As measured, SiP (Cmc21) has a band gap of 1.71 eV. AM05 gives orthorhombic SiP [Cmc21] (remark: it relaxed far from the starting structure) a calculated energy band gap of 1.81 eV.
Experimentally, MgTa2O6 (P42/mnm) has a band gap of 4.28 eV (absorption edge in optical transmission). B3LYP gives trirutile-type magnesium tantalate a calculated energy band gap of 4.67 eV.
LAK gives Cd$_{12}$Ge$_{17}$B$_{8}$O$_{58}$ [P$\bar{4}$, No. 81] a formation energy of -1.93 eV/atom.
In experiments on NaF (Fm-3m), the shear modulus is 31 GPa (polycrystal, 298 K), the Young's modulus is 76 GPa, the Poisson's ratio is 0.24 (cubic, 293 K, polycrystal average from single-crystal data), the C11 is 96.3 GPa (single crystal, 300 K) and the C12 is 24.3 GPa (NaCl structure, single crystal, 298 K, adiabatic, ultrasonic). BEEF-vdW gives rock-salt sodium fluoride a G (polycrystalline average) of 31.7 GPa, an E$_{iso}$ of 76.7 GPa, a Poisson coefficient ν in the isotropic approximation of 0.209, a C11 of 89.9 GPa, a C12 of 21.0 GPa and a C13 of 21.0 GPa.
DFT-r2SCAN gives Ba3P3O10Cl [Pca21] a formation energy of -2.95 eV/atom.
Measurements on PtCe (Cmcm) find a volume of 23.78 Å³/atom (diffraction). PET-OMATPES (a learned potential that was trained on r2SCAN), at its own relaxed structure and not DFT's predicts that PtCe [Cmcm, No. 63] has a mean atomic volume of 24.1 A^3/atom.
When HfB2 (P6/mmm) is measured, the bulk modulus is 222 GPa. r2SCAN+D4 gives AlB2-type HfB2 [P6/mmm] a compression modulus of 261 GPa.
Measurements on FeGe (P213) find a volume of 12.89 Å³/atom (diffraction). DFT-PBE gives B20 iron germanide a mean atomic volume of 12.7 A^3/atom.
HSEsol gives SrTa$_{2}$O$_{6}$ (strontium metatantalate) [Pnma, No. 62] a formation energy of -3.20 eV/atom.
r2SCAN0 gives Ag$_{2}$KSbS$_{4}$ [I$\bar{4}$2m, No. 121] a calculated E$_{g}$ (direct) of 3.41 eV.
DFT-PBE predicts that half-Heusler zirconium nickel tin [F$\bar{4}$3m, No. 216] has a compression modulus of 122 GPa.
In the lab, AlO(OH) (Pnma) shows a volume of 7.38 Å³/atom (diffraction). SCAN gives diaspore (aluminium oxyhydroxide) a mean atomic volume of 7.3 A^3/atom.
PBE+U predicts that HoVO4 [I41/amd] has a formation energy of -3.20 eV/atom.
HSEsol gives Pb$_{3}$Y$_{5}$ [P6$_{3}$/mcm, No. 193] a cell length a of 8.940 Å and a unit-cell parameter c of 6.576 Å.
In the lab, K4GeP4S12 (monoclinic) shows a band gap of 3.0 eV (single crystal). LAK predicts that K$_{4}$GeP$_{4}$S$_{12}$ [C2/c, No. 15] (geometry: r2SCAN-rVV10) has a calculated energy band gap of 2.67 eV.
Experimentally, RbCl (Fm-3m) has an electronic permittivity of 2.19 (rock-salt, square of optical refractive index). PBE+D3 predicts that rock-salt rubidium chloride has a high-frequency dielectric constant ε$_{∞}$ of 2.33.
Measurements on K2Mg(CO3)2 (R-3m) find a bulk modulus of 57 GPa (single crystal, synchrotron single-crystal XRD in a diamond-anvil cell). DFT-r2SCAN predicts that K$_{2}$Mg(CO$_{3}$)$_{2}$ (potassium magnesium carbonate) [R$\bar{3}$m, No. 166] has a compression modulus of 65 GPa.
In experiments on CuInS2 (I-42d), the Debye temperature is 264 K (chalcopyrite). r2SCAN+D4 gives chalcopyrite copper indium sulfide [I$\bar{4}$2d, No. 122] a longitudinal sound velocity of 4.83 km s⁻¹, a transverse sound speed c$_{T}$ of 2.37 km s⁻¹ and a Debye temperature θ$_{D}$ of 284 K.
As measured, CdLi2GeS4 (Pmn21) has a volume of 21.10 Å³/atom (296 K, diffraction). SCAN predicts that CdLi$_{2}$GeS$_{4}$ [Pmn2$_{1}$, No. 31] has a mean atomic volume of 21.2 A^3/atom.
In experiments on NbC (Fm-3m), a = 4.47 Å (fcc, 298 K). DFT-PBE predicts that rock-salt niobium monocarbide has a cell length a of 4.485 Å.
When ScPd (Pm-3m) is measured, a = 3.283 Å (experimental lattice constant quoted from earlier work). SCAN gives ScPd [Pm-3m] a cell length a of 3.276 Å.
In experiments on WC (P-6m2), the Debye temperature is 621 K (calorimetric, per gram-atom of alloy, low-temperature heat capacity). B3LYP predicts that alpha-tungsten carbide has a Debye temperature θ$_{D}$ of 653 K.
Measurements on Na2MoO4 (Fd-3m) find a formation enthalpy of -368 kcal/mol (298 K). optB88-vdW predicts that Na$_{2}$MoO$_{4}$ (sodium molybdate) [Fd$\bar{3}$m, No. 227] has a formation energy of -2.30 eV/atom.
PET-OMATPES (a learned potential that was trained on r2SCAN), at its own relaxed structure and not DFT's predicts that MoSi2-type Al$_{2}$Os has a formation energy of -0.67 eV/atom.
revPBE predicts that ScSI [Pmmn, No. 59] (remark: it relaxed far from the starting structure) has a formation energy of -1.63 eV/atom.
PBE+D3 predicts that LiAlSi2O6 [C2/c] has a C33 of 264 GPa, a C44 of 96.2 GPa and a C66 of 77.8 GPa.
Measurements on Cu (Fm-3m) find a C44 of 75.7 GPa (fcc) and a C66 of 75.2 GPa (single crystal). DFT-PBEsol gives Cu [Fm-3m] a C33 of 210 GPa, a C44 of 93.9 GPa and a C66 of 93.9 GPa.
When Dy (P63/mmc) is measured, the C33 is 79 GPa (single crystal, 300 K), the C44 is 24.3 GPa (hcp, single crystal, 298 K) and the C66 is 26.4 GPa (hexagonal, single crystal, 4.2 K). BLYP gives hcp Dy [P63/mmc] a C33 of 77.0 GPa, a C44 of 22.8 GPa and a C66 of 22.7 GPa.
Experiment gives Be3Al2Si6O18 (P6/mcc) a static permittivity of 6.75 (beryl). HSEsol predicts that Be$_{3}$Al$_{2}$Si$_{6}$O$_{18}$ beryl has a static relative permittivity of 5.2.
Experimentally, TlGaSe2 (C2/c) has a band gap of 1.95 eV (monoclinic, indirect). DD-r2SCANH with spin-orbit coupling gives monoclinic thallium gallium diselenide (geometry: r2SCAN-rVV10) a calculated energy band gap of 1.91 eV.
When CuGaSe2 (I-42d) is measured, the band gap is 1.6 eV. r2SCAN0 gives chalcopyrite copper gallium diselenide (geometry: r2SCAN) a calculated E$_{g}$ (direct) of 2.24 eV.
In experiments on BaMnO3 (P63mc), the highest zone-centre phonon is 660 cm⁻¹ (single crystal, 295 K, Raman). vdW-DF-cx gives BaMnO$_{3}$ (barium manganite) [P6$_{3}$mc, No. 186] (remark: without LO-TO splitting) a highest optical phonon frequency at Γ of 660 cm-1.